[vdW-DF-cx] Ta₂ZrC (space group Cmmm, no. 65) (remark: without LO-TO splitting): top optical phonon = 752 cm-1
[r2SCAN meta-GGA] Ta₂Li₂SeS₃ (space group P3m1, no. 156), -1.5% axial strain in the [11̄00] direction (remark: without LO-TO splitting): top optical phonon = 455 cm-1
[DFT (PBEsol)] GaIn₂P₃ (space group P3m1, no. 156), -0.75% (0001) biaxial strain (remark: without LO-TO splitting): top optical phonon = 359 cm-1
[DFT-LDA] CaMgO₂ (space group R3̄m, no. 166), -2.4% (0001) biaxial strain (remark: without LO-TO splitting): top optical phonon = 553 cm-1
[PET-MAD-S 1.6 (machine-learned potential)] CuAuCa₂P₂ (space group P6̄m2, no. 187) (remark: without LO-TO splitting): top optical phonon = 286 cm-1
[r2SCAN meta-GGA] Ga₆PdY (space group P4/mmm, no. 123) (remark: without LO-TO splitting): top optical phonon = 274 cm-1
[r2SCAN meta-GGA] Ga₂Ag₂GeO₆ (space group C2/m, no. 12), at a pressure of 9 GPa (remark: without LO-TO splitting): top optical phonon = 663 cm-1
[r2SCAN meta-GGA] SrBa₂NAs (space group P4/mmm, no. 123) (remark: without LO-TO splitting): top optical phonon = 159 cm-1
[r2SCAN+D3(BJ)] Sc₂B (space group P3̄m1, no. 164) (remark: without LO-TO splitting): top optical phonon = 508 cm-1
[PET-OMat-S (machine-learned potential)] ZnCuCa₄ (space group P4/mmm, no. 123) (remark: without LO-TO splitting): top optical phonon = 175 cm-1
[r2SCAN meta-GGA] hexagonal FeGe (space group P6/mmm), -3.6% uniaxial strain along [1-100] (remark: without LO-TO splitting): top optical phonon = 331 cm-1; vs measured: unstrained FeGe (cubic B20, P213): highest zone-centre phonon 290 cm⁻¹ (single crystal, far-infrared reflectivity)
[HSE06 hybrid DFT] AlNi₂Pd (space group P4/mmm, no. 123), at a pressure of 5 GPa (remark: without LO-TO splitting): top optical phonon = 310 cm-1
[PET-OMat-S (machine-learned potential)] GaSi₂Ge (space group R3m, no. 160) (remark: without LO-TO splitting): top optical phonon = 250 cm-1
[PET-OMat-S (machine-learned potential)] AlPd₂Mg₂ (space group Immm, no. 71) (remark: without LO-TO splitting): top optical phonon = 356 cm-1
[DFT (PBEsol)] Rh₅Ti (space group Cmmm, no. 65), -2% axial strain in the [001] direction (remark: without LO-TO splitting): top optical phonon = 261 cm-1
[r2SCAN meta-GGA] Be₃Mg₃Se₄Te₂ (space group P3m1, no. 156), in the unit cell of Cd₃Be₃Se₄Te₂ (remark: without LO-TO splitting): top optical phonon = 522 cm-1
[MACE-MPA-0 (machine-learned potential)] GaTi₄O₂S (space group P6̄m2, no. 187) (remark: doubtful: it relaxed to a cell whose proportions differ from the given one's by over 8%; without LO-TO splitting): top optical phonon = 373 cm-1
[HSE06 hybrid DFT] La₃As₂Se (space group Immm, no. 71) (remark: without LO-TO splitting): top optical phonon = 172 cm-1
[DFT (PBEsol)] TiAu4 (space group I4/m), -1.5% uniaxial strain along [100] (remark: without LO-TO splitting): top optical phonon = 207 cm-1
[r2SCAN meta-GGA] PtS2 (space group Fd-3m) (remark: without LO-TO splitting): top optical phonon = 353 cm-1; vs measured: PtS2 (P-3m1): highest zone-centre phonon 343 cm⁻¹ (film, Raman)
[optB88-vdW] WSTe (space group P3̄m1, no. 164) (remark: without LO-TO splitting): top optical phonon = 344 cm-1
[DFT (PBEsol)] AgMgSe₂O₆ (space group C2/m, no. 12), +1.2% axial strain in the [100] direction (remark: without LO-TO splitting): top optical phonon = 896 cm-1
[DFT (PBEsol)] Zn₂CdMg₂S₅ (space group I4̄m2, no. 119), +3% (001) biaxial strain (remark: without LO-TO splitting): top optical phonon = 386 cm-1
[PET-OMat-S (machine-learned potential)] GaNbO4 (space group I-4) (remark: without LO-TO splitting): top optical phonon = 994 cm-1
[DFT (PBEsol)] UAg₂O₄ (space group I4/mmm, no. 139) (remark: doubtful: two programs disagree under PBEsol; without LO-TO splitting): top optical phonon = 717 cm-1
[r2SCAN meta-GGA] Si3GeSn2 (space group I-4m2) (remark: without LO-TO splitting): top optical phonon = 374 cm-1
[DFT (PBEsol)] AgTa₂ (space group P4/nmm, no. 129) (remark: without LO-TO splitting): top optical phonon = 182 cm-1
[r2SCAN meta-GGA] Cd₂Cs₂SSe₂ (space group C2/m, no. 12), +2% (100) biaxial strain (remark: without LO-TO splitting): top optical phonon = 332 cm-1
[SOGGA] HfSnS2 (space group R-3m) (remark: without LO-TO splitting): top optical phonon = 354 cm-1
[PET-OMat-S+D3(BJ) (machine-learned potential)] Sb₄Te₄I₃Cl (space group Cm, no. 8) (remark: without LO-TO splitting): top optical phonon = 193 cm-1
[HSE06 hybrid DFT] ScLuY₆O₂ (space group Fm3̄m, no. 225) (remark: without LO-TO splitting): top optical phonon = 275 cm-1
[DFT (PBEsol)] In₆Ir (space group P4/mmm, no. 123), -1.5% (110) biaxial strain (remark: without LO-TO splitting): top optical phonon = 166 cm-1